crystal  symmetry  system  experiment  theory  result
Li2TaBiO6  R3  -  -  MACE-MPA-0 (machine-learned potential)  formation energy per atom -2.09 eV atom⁻¹
In2AlNAs2  Cm  -  -  DFT-HSE06  formation energy per atom -0.31 eV atom⁻¹
Pt4Al3Ge  Pm  -  -  PET-OMAD-S (machine-learned potential)  shear modulus (VRH average) 45.07 GPa; E_VRH 123.0 GPa; maximum phonon frequency at Γ (simulation cell) 343.6 1/cm; VRH Poisson's ratio 0.364; longitudinal acoustic velocity (polycrystalline average) 4.136 km/s; polycrystalline shear wave velocity 1.910 km/s
Pt10InGa  C2/m  -  -  DFT-PBEsol  bulk modulus B0 252 GPa
Cs2NaZnF6  Fm-3m  at p = 16 GPa  -  DFT-HSE06  cell volume per atom 13.5 Å^3/atom
NaInSnF6  P312  (0001) in-plane biaxial strain of -0.5%  -  DFT-HSE06  minimum optical phonon frequency ω_min at the Γ point (imaginary modes negative) 48.44 1/cm
Na3InP2  Ibam  (001) in-plane biaxial strain of -2%  unstrained Na3InP2 (P21/c): band gap = 1.37 eV (powder, UV-Vis reflectance)  DSH  calculated direct gap Eg,dir 1.848 eV
ScGa2AlN4  P3m1  (0001) in-plane biaxial strain of -1.5%  -  DFT-r2SCAN  cell volume per atom 11.7 Å^3/atom
wurtzite ZnSe  P63mc  -  volume = 22.39 Å³/atom (diffraction)  PET-MAD-S 1.6 (machine-learned potential)  cell volume per atom 22.8 Å^3/atom
C54 TiGe2  Fddd  ε_[001] = -1.5%, uniaxial  -  HSE03  DOS near EF (about ±0.2 eV) 0.280 states/eV per atom; ΔE vs. the undeformed cell 2.766 meV atom⁻¹; uniaxial stress σ (positive in tension) -4.259 GPa
CsVN2  Fd-3m  -  -  N12-SX  cell volume per atom 17.8 Å^3/atom
L12 TiRh3  -  ε_[001] = -3%, uniaxial  -  DFT-r2SCAN  DOS near EF (about ±0.2 eV) 0.871 states/eV per atom; mean Fermi velocity ⟨vF⟩ 4.240 10⁵ m/s; ΔE vs. the undeformed cell 10.25 meV atom⁻¹; uniaxial stress σ (positive in tension) -7.814 GPa